{"compound": "MgYIr2Ge2", "space_group": "P-3m1", "method": "DFT-PBEsol", "bulk modulus B_0 [GPa]": 127}
{"compound": "HfN", "space_group": "#189", "observed": "HfN (Fm-3m): volume 11.53 Å³/atom (diffraction)", "method": "SevenNet-0 (machine-learned potential)", "cell volume per atom [Å^3/atom]": 13}
{"compound": "KScS2", "space_group": "#164", "method": "DFT-PBEsol", "minimum optical phonon frequency ω_min at the Γ point (imaginary modes negative) [cm^-1]": 97.96, "mean electronic dielectric constant ε_∞": 5.754, "polarization-averaged long-wavelength refractive index": 2.399, "double refraction (n_e − n_o)": -0.419}
{"compound": "SrSnZnSb2", "space_group": "Cmc21", "method": "DFT-r2SCAN", "remark": "doubtful: it relaxed to a cell whose proportions differ from the given one's by over 8%", "bulk modulus B_0 [GPa]": 36}
{"compound": "Bi2Se3", "space_group": "R-3c", "observed": "Bi2Se3 (rhombohedral tetradymite, R-3m): static permittivity 113 (in the basal plane)", "method": "DFT-PBEsol", "remark": "doubtful", "static dielectric constant κ": 70}
{"compound": "Ag2Na3H5", "space_group": "#12", "method": "PET-MAD-S 1.6 (machine-learned potential)", "E_form [eV atom⁻¹]": 0.1}
{"compound": "LaGaAl", "space_group": "P-6m2", "method": "PET-OMat-S (machine-learned potential)", "minimum optical phonon frequency ω_min at the Γ point (imaginary modes negative) [cm^-1]": 80.39}
{"compound": "BaY2O4", "space_group": "#227", "method": "DFT-r2SCAN", "m_e* [m0]": 0.47}
{"compound": "YCo2P2", "space_group": "#139", "method": "DFT-PBEsol", "N(E) within ~0.2 eV of E_F [states/eV per atom]": 0.477, "degree of spin polarisation around E_F [%]": 1.00, "Voigt–Reuss–Hill shear modulus [GPa]": 112.6, "aggregate Young's modulus Y (VRH) [GPa]": 275.4, "single-crystal elastic constant C11 [GPa]": 319.8, "single-crystal elastic constant C12 [GPa]": 76.64}
{"compound": "BaSr3Bi2In2S10", "space_group": "Cm", "method": "PET-OMat-S+D3(BJ) (machine-learned potential)", "Voigt–Reuss–Hill shear modulus [GPa]": 24.08, "aggregate Young's modulus Y (VRH) [GPa]": 61.50, "maximum zone-centre vibrational frequency of the computational cell [cm^-1]": 348.1, "mixing enthalpy with respect to Cmc21 Ba2BiInS5 and Cmc21 Sr2BiInS5 [meV per atom]": 1.262, "Poisson's ratio (Hill)": 0.277, "longitudinal sound speed in the polycrystalline material [km s⁻¹]": 3.947}
{"compound": "SrCO3", "space_group": "#160", "observed": "SrCO3 (Pnma): highest zone-centre phonon 1546 cm⁻¹ (298 K, Raman spectroscopy)", "method": "r2SCAN+D3(BJ)-ATM", "remark": "without LO-TO splitting", "highest-frequency Γ mode without LO–TO splitting [cm^-1]": 1440}
{"compound": "CuInTe2", "space_group": "I-42d", "system": "-3% uniaxial strain along [100], other dimensions held", "method": "DFT-PBEsol", "minimum optical phonon frequency ω_min at the Γ point (imaginary modes negative) [cm^-1]": 44.39}
{"compound": "Ta2CO", "space_group": "#123", "method": "MACE-MPA-0 (machine-learned potential)", "remark": "without LO-TO splitting", "highest-frequency Γ mode without LO–TO splitting [cm^-1]": 449}
{"compound": "RbK2LaBr6", "space_group": "#146", "system": "-0.5% biaxial strain in the (0001) plane", "method": "N12-SX", "calculated band-gap energy [eV]": 5.9}
{"compound": "ordered Cd0.625Hg0.375S", "space_group": "#156", "method": "DFT-HSE06", "minimum optical phonon frequency ω_min at the Γ point (imaginary modes negative) [cm^-1]": 17.32}
{"compound": "Ga6N5As", "space_group": "#157", "method": "r2SCAN+D3(BJ)", "E_form [eV atom⁻¹]": -0.5}